Computed values

We ran PBEsol on Mn2CoFe3 in No. 65 and found that its theoretical VBM–CBM gap is 0.00 eV.
We ran HSE06 on NiAuCuIn in No. 131 (remark: doubtful: it includes the strain energy of another functional's geometry) and found that its ΔE vs. F-43m order is -2.164 meV atom⁻¹.
When Sr2RhCdN in No. 123 is calculated with WC, the c33 is 278.2 GPa, the c44 is 35.17 GPa, the Poisson's ratio (Voigt–Reuss–Hill average) is 0.285, the longitudinal acoustic velocity (polycrystalline average) is 4.538 km/s, the transverse acoustic velocity vT in polycrystalline form is 2.490 km/s and the elastic Debye temperature θD is 295.7 K.
We ran HSE06+D3(BJ) on ZrNbS4 in P2/m and found that its theoretical VBM–CBM gap is 0.00 eV.
We ran HSE06 on Ir3Rh3Pt2Al8 in No. 42 (Fmm2 configuration, 71% heteroatomic pairs) (remark: doubtful: it includes the strain energy of another functional's geometry) and found that its formation energy is -1.20 eV atom⁻¹.
We ran r2SCAN on HgCu7 in No. 225 and found that its mean atomic volume is 12.7 Å3/atom.
We ran AM05 on TiMo4 in No. 12 and found that its theoretical VBM–CBM gap is 0.00 eV.
We ran r2SCAN+D3(BJ) on SrIn2O4 in No. 139 and found that its elastic Debye temperature θD is 408.9 K.
We ran PBEsol on NaCaLuH6 in P-6 (-0.8% biaxial strain in the (11-20) plane) and found that its mean atomic volume is 10.4 Å3/atom.
We ran r2SCAN on Hg3SnPb2As3Sb3 in No. 8 and found that its theoretical VBM–CBM gap is 0.00 eV.
When ordered PbS0.2Te0.8 in No. 166 is calculated with r2SCAN, the unit-cell parameter a is 4.541 Å, the unit cell dimension c is 55.54 Å, the density is 7.929 g/cm3 and the mean nearest-neighbour distance is 3.190 Å.
We ran PBEsol on Mn2Fe3Co2Pt in No. 12 ([001] axis strained uniaxially by +3.6%) and found that its distance from manganese to the furthest atom in its first coordination sphere is 2.507 Å and its ⟨ε⊥⟩ is -1.300 %.
When Mn4PtPd2Ni3 in No. 99 is calculated with MACE-MPA-0 (machine-learned potential), the min. optical phonon freq. at Γ (imag. as negative) is 61.86 1/cm.
When Rh3Au5 in I-4m2 is calculated with HSE06, the near-Fermi-level density of states (DOS, window half-width ≈ 0.2 eV) is 0.554 states/eV per atom.
We ran r2SCAN on Pb3Zn4S5Se2 in No. 160 and found that its harmonic average of the effective mass of holes over crystal directions is 2.179 m₀.
When zincblende HgTe (-2% (110) biaxial strain) is calculated with LDA, the total energy per atom referenced to zero strain is 6.082 meV atom⁻¹ and the average in-plane normal stress (+ tensile, − compressive) is -1.447 GPa.
When Mo2WVSe5Te3 in No. 6 (at a pressure of 6 GPa) is calculated with r2SCAN+D3(BJ), the unit-cell parameter a is 5.760 Å, the unit-cell parameter b is 3.326 Å, the unit cell dimension c is 12.60 Å, the density is 8.282 g/cm3, the mean nearest-neighbour distance is 2.526 Å and the d_min(V–first shell) is 2.440 Å.
We ran PET-OMAD-S (machine-learned potential) on Rh2Zn3Pt3 in No. 21 and found that its mean atomic volume is 14.0 Å3/atom.
When PuAl2 (Fd-3m) is measured, the density is 8.089 g/cm³ (X-ray density). When PuAl2 in No. 191 is calculated with PBEsol (remark: not the ground state), the density is 8.670 g/cm3, the mean nearest-neighbour distance is 2.804 Å, the unit-cell parameter a is 4.692 Å, the unit cell dimension c is 2.994 Å and the mean bond length between the Al site and its 3 nearest neighbours is 2.709 Å.
We ran r2SCAN on In2PbC in P63/mmc (on the lattice of In2SnC) and found that its K0 is 86 GPa.
When PtAg in No. 166 is calculated with PBEsol, the theoretical VBM–CBM gap is 0.00 eV.
When MoNbV2C3 in No. 160 is calculated with MACE-MPA-0 (machine-learned potential), the VRH shear modulus G is 110.0 GPa, the VRH-averaged elastic modulus E is 292.8 GPa, the c11 is 464.3 GPa, the c12 is 188.9 GPa, the c13 is 218.1 GPa and the c33 is 425.3 GPa.
When MgCu4P2 in R-3m (+2% uniaxial strain along [11-20]) is calculated with WC, the near-Fermi-level density of states (DOS, window half-width ≈ 0.2 eV) is 0.140 states/eV per atom.
We ran rVV10 on BTe3O3F15 in No. 176 and found that its theoretical VBM–CBM gap is 3.41 eV.
When La6UO12 in No. 148 is calculated with r2SCAN, the static dielectric constant κ is 17.5.
When FePt2Ni in No. 123 ([100] axis strained uniaxially by +0.5%) is calculated with PBEsol, the near-Fermi-level density of states (DOS, window half-width ≈ 0.2 eV) is 0.920 states/eV per atom, the spin polarisation in the vicinity of the Fermi level is -55.06 %, the largest local magnetic moment (spin contribution) is 3.113 μ_B, the total energy per atom referenced to zero strain is 0.203 meV atom⁻¹ and the axial stress under uniaxial loading (tensile positive) is 1.048 GPa.
We ran SCAN on CeCu2Si2 in I4/mmm and found that its near-Fermi-level density of states (DOS, window half-width ≈ 0.2 eV) is 0.949 states/eV per atom.
When YSc4Mn5 in No. 123 is calculated with PET-OMat-S (machine-learned potential), the formation energy is 0.10 eV atom⁻¹.
When Ba3As2P in No. 189 is calculated with PBEsol, the min. optical phonon freq. at Γ (imag. as negative) is 65.86 1/cm.
In the lab, C34H20F4O2 (P-1) shows a volume of 10.09 Å³/atom (93 K, diffraction). We ran rVV10 on C34H20F4O2 in No. 2 and found that its mean atomic volume is 9.8 Å3/atom.
When Sc4BiSe3 in P2/c is calculated with SevenNet-0 (machine-learned potential), the formation energy is -1.42 eV atom⁻¹.
We ran HSE06 on Ti2VMo2 in No. 166 (at a pressure of 2 GPa) and found that its near-Fermi-level density of states (DOS, window half-width ≈ 0.2 eV) is 0.928 states/eV per atom.